compound, symmetry, case, functional, remark, result, observed
CaB2C2, I4/mcm, -, the RPA on formation and cohesion (on r2SCAN's orbitals), -, ΔE_f^RPA -0.42 eV per atom; RPA cohesive energy 5.81 eV per atom, -
Ca2AlVO6, P21/c, "ion: H, by: interstitial, directions: 3", a learned potential (on structures that it relaxed and DFT didn't), -, MLIP hydrogen interstitial migration energy for three-dimensional diffusion 0.46 eV, -
Ag2InGe, P63/mmc, -, r²SCAN, -, volume 19.2 Å^3/atom, -
V16Zn3Sn5, P4/mmm, -, r²SCAN, -, volume 15.5 Å^3/atom, -
IrWO5, Pnna, -, r2SCAN+rVV10, the magnetic order is undecided, magnetic moment per atom 0.14 μ_B/atom, -
MnO, Pca21, -, r2SCAN+U, -, calculated bandgap 1.03 eV, "MnO (Fm-3m): band gap 4.1 eV (powder, O K-edge x-ray emission and absorption)"
Co2Sb2O5, C2/c, -, r2SCAN+U+rVV10, -, max. atomic moment 2.54 μ_B; saturation magnetization 0.00 T; energy advantage of parallel spin alignment over the best alternative arrangement -26 meV per magnetic atom, -
YMn2GeC, Cmcm, -, r²SCAN, -, magnetic moment per atom 0.00 μ_B/atom, -
MgV4O5, C2/m, -, r2SCAN+U, -, D_calc 4.59 g/cc; energy above the lowest-energy combination of other phases 181 meV per atom, -
Sc2VCr2Ge4, Pnma, -, r²SCAN, -, G 69 GPa; modulus of elasticity 166 GPa, -
Cs2Cr3Se4, Cm, -, r²SCAN, the magnetic order is undecided, max. atomic moment 3.38 μ_B; saturation magnetization 0.00 T; energy advantage of parallel spin alignment over the best alternative arrangement -111 meV per magnetic atom, -
BiCuNi2O6, Pnma, -, r2SCAN+U+rVV10, -, volume 11.2 Å^3/atom, -
MgInZrN3, P4mm, -, r²SCAN, -, magnetic moment per atom 0.00 μ_B/atom, -
BaTe3, P-421m, -, r²SCAN, -, D_calc 5.96 g/cc; energy above the lowest-energy combination of other phases 6 meV per atom; E_coh 3.28 eV per atom, -
Li7CdMn6S7Br7, P2/m, -, r2SCAN+U+rVV10, -, formation energy from the elements -1.30 eV per atom, -
Ti2RuO6, Pmn21, -, r2SCAN+U, -, magnetic moment per atom 0.00 μ_B/atom, -
YRuO4(O2)Cl, P-1, -, r2SCAN+rVV10, -, formation energy from the elements -1.50 eV per atom, -
Sr2ReO4, P4/n, -, HSE06, -, calculated minimum vertical gap between the valence and conduction bands 2.24 eV; D_calc 6.01 g/cc; energy above the lowest-energy combination of other phases -5 meV per atom, -
BiRuTaO7, Imma, -, r2SCAN+rVV10, -, formation energy from the elements -1.70 eV per atom, -
NaLi2MnAl3O7, R3m, -, r2SCAN+U, -, magnetisation μ₀M with spins free to rotate 0.00 T; net moment per magnetic atom from an unconstrained noncollinear calculation 0.00 μ_B, -
CaMnTiN3, Pnma, -, r2SCAN+rVV10, -, volume 10.8 Å^3/atom, -
Cs3AgI2, P-3m1, (11-20) surface plane, r²SCAN, -, ionization potential (IP) 3.64 eV, -
NaHgAs, P4/nmm, -, the relaxation of a second structure type (r2SCAN), -, calculated Kohn–Sham gap change on transformation to the half-Heusler phase 0.00 eV; [V(half-Heusler) − V(initial)]/V(initial) -1.2 %, -
LiPdH3, Pm-3m, -, r²SCAN, -, magnetic moment per atom 0.00 μ_B/atom, -